Computed values

* Al4Zn [Ccce]: PET-OMAD-S (machine-learned potential) mean atomic volume 17 Å3/atom
* Ti2SrPbO6 [Pmm2]: optB86b-vdW (remark: doubtful) harmonic mean of the directional hole effective masses 1.450 m_0
* AlGaInP3 [Cm]: PBE harmonic mean of the directional hole effective masses 0.238 m_0
* TiHfCd2O6 [R3], ε_biax = +2% in the (0001) plane: PET-OMat-S (machine-learned potential) mean atomic volume 13 Å3/atom
* ZrO2 [P42/nmc], ε_[110] = -0.75%, uniaxial: PBEsol (remark: without LO-TO splitting) highest Γ-point phonon frequency 644 1/cm; vs measured: unstrained ZrO2 (tetragonal, P42/nmc): highest zone-centre phonon = 648 cm⁻¹ (powder, Raman spectroscopy)
* NiIBr, two-dimensional structure, biaxial strain ε_∥ = +2%: HSEsol (remark: doubtful) ionisation energy 6.2 eV
* AlGa5N6 [R3], ε_biax = -2.4% in the (0001) plane: PBEsol mean atomic volume 11 Å3/atom
* Sn4S5Se3, two-dimensional structure, biaxial strain ε_∥ = +4.8%: PW91 (remark: doubtful) EA 5.4 eV
* hexagonal HfB2: LDA lowest zone-center optical phonon frequency (negative if imaginary) 462.2 1/cm
* PtAl2 [I4/mmm], -3% biaxial strain in the (001) plane: PW91 mean atomic volume 15 Å3/atom; vs measured: unstrained PtAl2 (Fm-3m): volume = 17.20 Å³/atom (diffraction)
* RbAg3O2 [P-3m1]: PBE calculated smallest direct gap 1.391 eV
* Ti2PbMgO6 [I4mm]: PBE+U (remark: doubtful) effective mass of electrons 1.21 m_0
* CsNaF2 [R-3m]: SevenNet-0+D3(BJ) (machine-learned potential) G_Hill 15.27 GPa, VRH Young's modulus 39.39 GPa, second-order elastic constant C11 47.60 GPa, second-order elastic constant C12 23.59 GPa, second-order elastic constant C13 21.03 GPa, second-order elastic constant C33 54.30 GPa
* Ti2ZrHfO8 [C222]: PBE (remark: doubtful) harmonic mean of the directional hole effective masses 2.583 m_0
* gamma-Ca2SiO4: r2SCAN harmonic mean of the directional hole effective masses 3.392 m_0
* graphite (C) [P63/mmc], +3% biaxial strain in the (0001) plane, other dimensions held: rVV10 average nearest-neighbor distance ⟨d_NN⟩ 1.469 Å, minimum first-shell coordination distance d_min of C 1.469 Å, distance from carbon to the furthest atom in its first coordination sphere 1.469 Å
* ZnMgO2 [P3m1]: PBE+D3(BJ) calculated band gap 1.8 eV; vs measured: ZnMgO2 (alloy, P63mc): band gap = 4.5 eV (film)
* Al4GaIn2As7 [Imm2], at the lattice parameters of In2GaAl4P7: PBE average nearest-neighbor distance ⟨d_NN⟩ 2.411 Å, mean bond length between the As site and its 4 nearest neighbours 2.440 Å
* Sn2CdZnO4 [P4/mmm]: PBEsol second-order elastic constant C33 192.7 GPa, second-order elastic constant C44 34.20 GPa, Poisson's ratio (Hill) 0.370, v_L (polycrystal) 4.912 km/s, speed of sound (shear waves, polycrystal) 2.231 km/s, Debye characteristic temperature from elastic data 311.8 K
* TiCl2 [P-3m1], at 1 GPa: LDA mean density of states in a window of roughly ±0.2 eV centred on E_F 0.651 states/eV per atom
* NbTa2HfN4 [P2/m]: MACE-MPA-0 (machine-learned potential) ΔE_f -1.2 eV atom⁻¹
* GaIn3P2As2 [Amm2]: HSE06@PBE calculated smallest direct gap 0.790 eV
* W2Ti2CN [I-4m2]: PBE mean density of states in a window of roughly ±0.2 eV centred on E_F 0.756 states/eV per atom
* Ge2Sn2S3Se [Cm]: SevenNet-l3i5 (machine-learned potential) G_Hill 14.12 GPa, VRH Young's modulus 37.03 GPa, Poisson's ratio (Hill) 0.311, v_L (polycrystal) 3.296 km/s, speed of sound (shear waves, polycrystal) 1.725 km/s, Debye characteristic temperature from elastic data 198.0 K
* Fe [Im-3m]: PBE net spin moment 2.0 μ_B/atom; vs measured: saturation moment per atom = 2.2 μB (bcc)
* Rh [Fm-3m]: PBEsol second-order elastic constant C44 207.1 GPa; vs measured: C44 = 184 GPa (single crystal)
* Zn2SSe [P3m1], +1.6% (0001) biaxial strain, out-of-plane dimension fixed: PBEsol effective mass of electrons 0.13 m_0
* Mn3LiCs2F12 [R-3m]: r2SCAN net spin moment 0.2 μ_B/atom
* BaFe2S4 [P6322], -1% uniaxial strain along [11-20]: PBEsol c-axis lattice parameter 11.02 Å, density 3.659 g cm⁻³, average nearest-neighbor distance ⟨d_NN⟩ 2.320 Å, minimum first-shell coordination distance d_min of Ba 3.305 Å, distance from barium to the furthest atom in its first coordination sphere 3.470 Å, average lateral strain 0.299 %
* hexagonal BN, ε_[11-20] = +1.2%, uniaxial: rev-vdW-DF2 strain-induced change in total energy 3.248 meV atom⁻¹, stress along the uniaxial loading direction (positive for tension) 9.707 GPa
* Ti2V2Si3Ge [Pmm2]: PBE mean atomic volume 14 Å3/atom
* TaTi2KO6 [P4mm], at 10 gigapascals: AM05 (remark: not the ground state) mean density of states in a window of roughly ±0.2 eV centred on E_F 0.275 states/eV per atom, spin polarization P close to the Fermi level 74.74 %, largest local spin magnetic moment μ_spin 1.173 μ_B